First-principles data

When tetragonal YFeB (P4/nmm, tetragonal) (P = 4 GPa) is calculated with DFT-LDA, the N(E) within ~0.2 eV of EF is 1.028 states/eV per atom and the largest on-site spin moment is 0.000 Bohr magnetons. When monoclinic CdN3 (P21/c, monoclinic) is calculated with HSE06+D3, the average volume per atom is 15.4 A^3/atom. We ran r2SCAN+rVV10 on tetragonal Ba2TiSnO6 (P4/mmm, tetragonal) (remark: doubtful: it includes the strain energy of another functional's geometry) and found that its ΔHf is -3.07 eV/atom. When gamma-TeO2 (P212121) (+4.5% shear strain between [010] and [100]) is calculated with r2SCAN meta-GGA, the E_strained − E_unstrained is 2.857 meV/atom and the shear stress is 1.281 GPa. We ran evGW0@r2SCAN on rhombohedral In2Ga5P6Sb (R3m, rhombohedral) and found that its computed lowest direct bandgap is 0.973 eV. We ran r2SCAN meta-GGA on monoclinic Ba2CaNbS6 (C2/m, monoclinic) (P = 2 GPa) and found that its N(E) within ~0.2 eV of EF is 0.653 states/eV per atom. We ran DFT (PBEsol) on tetragonal Mg2SnSiN4 (I-42m, tetragonal) (+1% [001] uniaxial strain, lateral dimensions fixed) and found that its onset of the high-absorption region (α ≥ 10/μm) is 3.308 eV, its reflectance R at λ = 589 nm is 19.88 %, its RI at 589 nm is 2.602, its extinction coefficient k at 589 nm is 0.125, its RI at 193 nm is 2.486 and its extinction coefficient k at 193 nm is 1.219. We ran r2SCAN meta-GGA on cubic Au2CuSn (Fm-3m, cubic) (P = 2 GPa) and found that its average volume per atom is 17.4 A^3/atom. We ran non-SCC DFTB+LJ (tight binding) on n-decane (C10H22) (P = 2 GPa) (remark: doubtful) and found that its average electron effective mass is 6.22 m_e. We ran DFT (PBEsol) on Zn2Cd2S2SeTe (Aem2) and found that its onset of the high-absorption region (α ≥ 10/μm) is 2.519 eV, its reflectance R at λ = 589 nm is 25.41 %, its RI at 589 nm is 3.010, its extinction coefficient k at 589 nm is 0.250, its RI at 193 nm is 1.873 and its extinction coefficient k at 193 nm is 1.911. We ran HSE06@PBE on Li5PS4Cl2 (Amm2) (-3% uniaxial strain along [010]) and found that its computed Eg is 3.66 eV. When trigonal Fe5Sn (P-3m1, trigonal) (-3% (0001) biaxial strain) is calculated with DFT (PBEsol), the computed Eg is 0.00 eV. We ran PET-MAD-S 1.6 (machine-learned potential) on tetragonal TiRh (P4/mmm, tetragonal) (under uniaxial strain of +1.5% in the [001] direction) and found that its average volume per atom is 14.9 A^3/atom. Experiment gives unstrained TiRh (P4/mmm) a volume of 14.60 Å³/atom (diffraction). When hexagonal Ba9Te2SeC9 (P-62m, hexagonal) is calculated with DFT (PBEsol), the ΔHf is -0.45 eV/atom. We ran DFT (PBEsol) on tetragonal MnIrCoAl (P4/nmm, tetragonal) and found that its unit-cell edge length a is 4.144 Å, its lattice parameter c is 5.818 Å, its mass density is 11.07 g/cm3, its average distance from each atom to its closest neighbor is 2.521 Å, its shortest center-to-vertex distance in the Al coordination polyhedron is 2.537 Å and its longest Al bond length in the first coordination shell is 2.553 Å. We ran r2SCAN meta-GGA on monoclinic HfCr2TiN2 (Pm, monoclinic) (under +1.5% shear between [100] and [010]) and found that its net magnetization is 0.35 μB/atom. We ran DFT (PBEsol) on trigonal Cd2HgSSe2 (P-3m1, trigonal) (remark: doubtful: two programs disagree under PBEsol) and found that its extinction coefficient k at 589 nm is 0.779. When tetragonal UIrGa5 (P4/mmm, tetragonal) (under uniaxial strain of +1.5% in the [100] direction) is calculated with DFT (PBEsol), the average volume per atom is 17.6 A^3/atom. Measurements on unstrained UIrGa5 (P4/mmm) find a volume of 17.96 Å³/atom (diffraction). We ran r2SCAN meta-GGA on rhombohedral Pb2CGe (R3m, rhombohedral) (under uniaxial strain of -0.75% in the [0001] direction) and found that its computed Eg is 0.00 eV. When trigonal Ba2SrZr2TiO9 (P-3m1, trigonal) is calculated with DFT (PBEsol), the computed lowest direct bandgap is 2.777 eV. We ran DFT-LDA on orthorhombic Cd3MnS3Se (Amm2, orthorhombic) (+2% (001) biaxial strain) and found that its largest on-site spin moment is 4.118 Bohr magnetons, its magnetocrystalline anisotropy energy (MAE, easy axis positive) is -0.003 meV/atom, its MAE per unit volume (positive for easy-axis anisotropy) is -0.020 MJ/m³ and its element-resolved orbital moment for the most magnetic element is 0.006 Bohr magnetons. When cubic RbKHgSb (F-43m, cubic) is calculated with WC (remark: doubtful: it includes the strain energy of another functional's geometry), the ΔHf is -0.32 eV/atom. When rhombohedral V2TiZr2N5 (R3m, rhombohedral) (under uniaxial strain of -0.75% in the [0001] direction) is calculated with DFT (PBEsol), the N(E) within ~0.2 eV of EF is 0.507 states/eV per atom, the E_strained − E_unstrained is 0.573 meV/atom and the applied uniaxial stress (σ > 0 for tension) is -2.265 GPa. When tetragonal Ti4RuPt (P4/mmm, tetragonal) is calculated with r2SCAN meta-GGA, the average volume per atom is 15.5 A^3/atom. We ran DFT (PBEsol) on monoclinic IrRhSi2 (P21/m, monoclinic) ((010) plane strained biaxially by +1%, remaining dimensions unchanged) (remark: doubtful: the average over energy may be far from the value at the Fermi level itself, and can even change the other way) and found that its N(E) within ~0.2 eV of EF is 0.336 states/eV per atom. When rhombohedral Mn2CuC (R-3m, rhombohedral) is calculated with r2SCAN meta-GGA, the ΔHf is 0.00 eV/atom. We ran PET-MAD-S 1.6 (machine-learned potential) on orthorhombic Ti2TaIr (Ama2, orthorhombic) (remark: without LO-TO splitting) and found that its top zone-centre optical mode is 315 cm⁻¹. We ran HSE06 hybrid DFT on Cu3Au-type Pt3Sn (under uniaxial strain of +1% in the [111] direction) and found that its computed Eg is 0.00 eV. When monoclinic BaSi4O9 (C2, monoclinic) is calculated with SCAN+rVV10, the computed lowest direct bandgap is 5.049 eV. When Sc3Hf2TaRu6 (Cmmm) is calculated with DFT (PBEsol), the ΔHf is -0.66 eV/atom. We ran SevenNet-0 (machine-learned potential) on monoclinic Ba2SrO3 (C2/m, monoclinic) (C2 ordering) and found that its bulk elastic modulus is 68 GPa. When rhombohedral Co2Pt3Cu2 (R3m, rhombohedral) is calculated with DFT (PBEsol) (remark: doubtful), the average volume per atom is 13.0 A^3/atom.